Calculated properties

high-temperature clinoenstatite (magnesium metasilicate), uniaxial [100] strain of +0.5%
functional: PET-OMAD-S (machine-learned potential)
average volume per atom: 11 Å³ per atom
experiment: unstrained MgSiO3 (Pbca): volume 10.42 Å³/atom (diffraction)

Pt3TeSe5 (space group P3m1)
functional: r2SCAN+rVV10
remark: doubtful: it includes the strain energy of another functional's geometry
E_f: -0.4 eV per atom

BN (space group Fmm2), -3% uniaxial strain along [010]
functional: DFT-LDA
lowest optical-branch frequency at the BZ center (negative for an imaginary mode): 752.9 cm-1

Ba2FeNbO6 (space group P4/mmm), +1% biaxial strain in the (001) plane
functional: PET-OMat-S (machine-learned potential)
average volume per atom: 14 Å³ per atom

ordered GaAs₀.₆Sb₀.₄ (space group No. 8), (001) in-plane biaxial strain of -0.75%
functional: DFT (PBE)
average volume per atom: 26 Å³ per atom

silicon carbide (space group No. 187)
functional: r2SCAN+rVV10
remark: doubtful
directionally averaged hole effective mass (harmonic mean): 0.752 m_e
experiment: SiC (phase not stated): hole mass 1 m_e

CuInPCl (space group I212121), +1% biaxial strain in the (001) plane
functional: MACE-MPA-0 (machine-learned potential)
remark: doubtful: it relaxed to a cell whose proportions differ from the given one's by over 8%
average volume per atom: 27 Å³ per atom

Ta₅Nb (space group No. 65)
functional: PET-OMAD-S (machine-learned potential)
remark: without LO-TO splitting
top zone-centre optical mode: 184 cm-1

Ni₅Fe₂ (space group No. 12), (001) in-plane biaxial strain of +4.5%
functional: revPBE
density of electronic states g(E) within roughly 0.2 eV on either side of the Fermi level: 1.087 states/eV per atom
spin polarisation near the Fermi level: -69.12 %
largest local spin magnetic moment μ_spin: 2.783 μ_B

V2O2Te (space group I41md), at 10 GPa
functional: MACE-MPA-0 (machine-learned potential)
average volume per atom: 15 Å³ per atom

VTi₂C₃ (space group No. 139)
functional: MACE-MPA-0 (machine-learned potential)
modulus of rigidity (Hill average): 199.2 GPa
Young's modulus (Voigt–Reuss–Hill average): 488.3 GPa
single-crystal elastic constant C11: 560.2 GPa
single-crystal elastic constant C12: 221.3 GPa
single-crystal elastic constant C13: 125.3 GPa
single-crystal elastic constant C33: 609.1 GPa

tin carbide (space group No. 186), (0001) in-plane biaxial strain of +1%
functional: GLLB-SC
calculated minimum direct band gap: 1.123 eV

high-temperature trivanadium pentoxide (space group No. 15), (001) in-plane biaxial strain of -2%
functional: DFT (PBEsol)
average volume per atom: 10 Å³ per atom
experiment: unstrained V3O5 (C2/c): volume 10.17 Å³/atom (diffraction)

WLi₄O₄ (space group No. 87)
functional: PET-OMat-S (machine-learned potential)
incompressibility: 77 GPa

L12 Pt₃Ti, (001) in-plane biaxial strain of -2.4%
functional: MS2
density of electronic states g(E) within roughly 0.2 eV on either side of the Fermi level: 0.331 states/eV per atom
mean magnitude of the group velocity on the Fermi surface: 3.220 10⁵ m/s

ordered CdTe₀.₇₅Se₀.₂₅, atomically thin sheet
functional: DFT (PBE)
mean nearest-neighbour distance: 2.890 Å
vertical distance between the top and bottom atoms: 3.777 Å
unit-cell edge length a: 5.801 Å
mean first-shell distance at the Cd site: 2.963 Å

Sn₅Ge₅Si₂ (space group No. 8), under +1.8% shear between [100] and [010]
functional: DFT (PBE)
mean nearest-neighbour distance: 2.549 Å
shortest Ge–neighbor distance in the first coordination shell: 2.455 Å
longest Ge–neighbour distance in the first coordination sphere: 2.742 Å

tetragonal BaTiO3 (space group P4mm)
functional: GW (G₀W₀@PBE)
calculated band gap: 3.3 eV
experiment: band gap 3.2 eV (tetragonal)

cubic perovskite lead zirconate
functional: DFT (PBEsol)
calculated minimum direct band gap: 2.355 eV

TiGeSi₂O₈ (space group No. 71)
functional: DFT (PBEsol)
average volume per atom: 9 Å³ per atom

Sc₂OSeTe (space group No. 1)
functional: DFT (PBE)
density of electronic states g(E) within roughly 0.4 eV on either side of the Fermi level: 0.139 states/eV per atom

Bi₂MnY (space group No. 139), (100) in-plane biaxial strain of +1.5%
functional: MACE-MPA-0 (machine-learned potential)
average volume per atom: 26 Å³ per atom

aluminum niobate (space group No. 115)
functional: PET-OMAD-S (machine-learned potential)
average volume per atom: 10 Å³ per atom

WTiRu2O8 (space group P2/m)
functional: r2SCAN meta-GGA
shortest Ti–neighbor distance in the first coordination shell: 1.928 Å
longest Ti–neighbour distance in the first coordination sphere: 1.997 Å

copper indium oxide (space group No. 156), (0001) in-plane biaxial strain of -1.5%
functional: DFT (PBE)
unit-cell edge length a: 3.424 Å
lattice constant c: 5.590 Å
crystallographic density Dx: 6.154 g/cc
mean nearest-neighbour distance: 2.072 Å
shortest Cu–neighbor distance in the first coordination shell: 2.011 Å
longest Cu–neighbour distance in the first coordination sphere: 2.280 Å

HgZnS2 (space group P3m1)
functional: DFT-LDA
average volume per atom: 22 Å³ per atom

BiSbSeTe₂ (space group No. 8), (001) in-plane biaxial strain of +1%
functional: PET-MAD-S 1.6+D3(BJ) (machine-learned potential)
strain energy Es: 0.832 meV per atom
⟨σ∥⟩ (tension positive): 0.400 GPa

ReV₂NbZr₂ (space group No. 12), (010) in-plane biaxial strain of +3%
functional: MS2
density of electronic states g(E) within roughly 0.2 eV on either side of the Fermi level: 1.104 states/eV per atom

HfSnSeS3, sheet, -0.8% uniaxial strain in its plane, at right angles to a shortest lattice vector
functional: DFT (PBE)
strain energy Es: 0.529 meV per atom
σ2D (uniaxial, tensile positive): -0.454 N/m

GaIn₂Sb₃ (space group No. 156)
functional: DFT (PBEsol)
density of electronic states g(E) within roughly 0.2 eV on either side of the Fermi level: 0.042 states/eV per atom
modulus of rigidity (Hill average): 22.75 GPa
Young's modulus (Voigt–Reuss–Hill average): 58.41 GPa
single-crystal elastic constant C11: 78.24 GPa
single-crystal elastic constant C12: 29.52 GPa
single-crystal elastic constant C13: 25.72 GPa

ordered Al₀.₈Ga₀.₂P₀.₈Sb₀.₂ (space group No. 8), (001) in-plane biaxial strain of -4.5%
functional: PET-OMAD-S (machine-learned potential)
strain energy Es: 32.62 meV per atom
⟨σ∥⟩ (tension positive): -5.569 GPa

PbSe (space group Cmcm), on the lattice of PbS
functional: r2SCAN meta-GGA
electron effective mass: 0.18 m_e
experiment: unstrained PbSe (NaCl type, Fm-3m): electron mass 0.3 m_e (300 K, density-of-states)